Calculated properties

[SevenNet-0 (machine-learned potential)] Fe2Co7Pt3 in Cm (remark: without LO-TO splitting): ω_max(Γ) = 276 cm^-1
[PBEsol] Ta6FeP2 in P-62m: DOS within ~0.2 eV of EF = 0.702 states/eV per atom
[rVV10] NbW3Se7Te in P3m1, -1.5% uniaxial strain along [1-100]: atomic volume = 22.2 A^3/atom
[PBEsol] tetragonal TiRhAgAl in I-4m2, #119 (remark: doubtful: the cell is unstable against strain in DFT): elastic stiffness coefficient c11 = 164.6 GPa, elastic stiffness coefficient c12 = 187.4 GPa, elastic stiffness coefficient c13 = 135.4 GPa, elastic stiffness coefficient c33 = 222.6 GPa, elastic stiffness coefficient c44 = 26.48 GPa
[r²SCAN] rhombohedral La4Ti3O12 in R-3, #148, -1% (11-20) biaxial strain: directionally averaged hole effective mass (harmonic mean) = 1.284 m_e, ΔE vs. the undeformed cell = 2.604 meV per atom, mean in-plane stress σ∥ (positive = tensile) = -3.131 GPa
[GLLB-SC] MgCdZnSe3 in P63mc: electron band mass = 0.14 m_e
[r2SCAN0] trigonal FeSi2C6P6 in P-31m, #162: calculated lowest direct band-gap energy E_dir = 1.538 eV
[r²SCAN] CaMgZn2Al2 in P-3m1: atomic volume = 19.8 A^3/atom
[HSE06] SrWNiAs2 in I-4m2: calculated energy band gap = 0.00 eV
[HSE06] rhombohedral Cs3Rb2AuBiSb in R3m, #160: calculated lowest direct band-gap energy E_dir = 1.478 eV
[PBEsol] LuC2 in C2/c, on the lattice of GdC2: bulk modulus = 60 GPa
[MACE-MPA-0+D3(BJ) (machine-learned potential)] tetragonal LaAsO4 in I41/amd, #141, -2% (001) biaxial strain: ΔE vs. the undeformed cell = 7.357 meV per atom, mean in-plane stress σ∥ (positive = tensile) = -4.033 GPa
[PBEsol] orthorhombic Mn2Pd4SiGe in Amm2, #38, NM calculation: unit-cell parameter a = 7.392 angstrom, b = 2.700 angstrom, c lattice constant = 10.62 angstrom, D_calc = 9.963 g/cm³, nearest-neighbor distance averaged over all atoms = 2.438 angstrom
[HSE06+D3(BJ)] W3VSe8 in P-6m2, +0.8% biaxial strain in the (10-10) plane: highest spin magnetic moment among all atomic sites = 1.275 μ_B
[PBEsol] orthorhombic Ti5Ga6 in Cmmm, #65: formation energy from the elements = -0.46 eV/atom
[HSE12] rhombohedral RbCN in R3m, #160: calculated lowest direct band-gap energy E_dir = 7.763 eV
[PBEsol] hexagonal La2O3 in P-3m1 (remark: without LO-TO splitting): ω_max(Γ) = 439 cm^-1; vs experimental value: highest zone-centre phonon = 408 cm⁻¹ (single crystal, Raman spectroscopy)
[LDA] tetragonal AuIn3P2Te2 in P-4m2, #115: elastic stiffness coefficient c44 = 26.79 GPa, ν (Hill average) = 0.358, longitudinal sound velocity vl (polycrystalline) = 3.774 km/s, transverse sound velocity vt of the polycrystalline aggregate = 1.774 km/s, Debye characteristic temperature from elastic data = 194.8 K
[PBEsol] trigonal VTaNbN3 in P3m1, #156, at a pressure of 3 GPa: DOS within ~0.2 eV of EF = 0.586 states/eV per atom
[PBEsol] cubic HfNiAgAl in F-43m, #216: DOS within ~0.2 eV of EF = 0.476 states/eV per atom, mean Fermi speed = 3.116 10⁵ m/s
[r²SCAN] orthorhombic CoPdNi3 in Imm2, #44, uniaxial strain ε = +2.4% along [001]: net magnetic moment μ = 0.89 μB per atom
[vdW-DF-cx] MgV2O5 in Cmcm, -2.4% uniaxial strain along [001]: net magnetic moment μ = 0.25 μB per atom
[r2SCAN+D3(BJ)] rhombohedral La2S2Se in R-3m, #166 (remark: without LO-TO splitting): ω_max(Γ) = 242 cm^-1
[r2SCAN+rVV10] Sn2NiF6 in P-3, spins alternating (10-10) planes: highest spin magnetic moment among all atomic sites = 1.747 μ_B, total energy relative to the FM-initialised calculation = -0.42 meV per Ni atom
[HSE06] tetragonal ordered LaAs0.8Sb0.2 in I4/mmm, #139, -0.75% (001) biaxial strain: DOS within ~0.2 eV of EF = 0.039 states/eV per atom
[PET-OMat-S (machine-learned potential)] chalcopyrite CuGaS2 in I-42d, #122, uniaxial strain ε = +0.75% along [100]: ΔE vs. the undeformed cell = 0.219 meV per atom, applied uniaxial stress (σ > 0 for tension) = 0.471 GPa
[PBEsol] Sn5OTe4 in R-3m: DOS within ~0.2 eV of EF = 0.174 states/eV per atom
[rSCAN] tetragonal SrPtGa6 in P4/mmm, #123: DOS within ~0.2 eV of EF = 0.285 states/eV per atom
[r²SCAN] orthorhombic Ga3AlP3As in Pmm2, #25: unit-cell parameter a = 3.896 angstrom, b = 3.897 angstrom, c lattice constant = 11.01 angstrom, D_calc = 4.012 g/cm³, nearest-neighbor distance averaged over all atoms = 2.378 angstrom
[PET-OMAD-S (machine-learned potential)] hexagonal Nb3GaC2 in P63/mmc, #194: formation energy from the elements = -0.62 eV/atom
[r2SCAN+D3(BJ)] monoclinic C2H6N4Se2 in P21/c, #14, +1.5% (001) biaxial strain: electron band mass = 2.98 m_e
[PET-OMAD-S (machine-learned potential)] SrSb2 in P21/m: formation energy from the elements = -0.71 eV/atom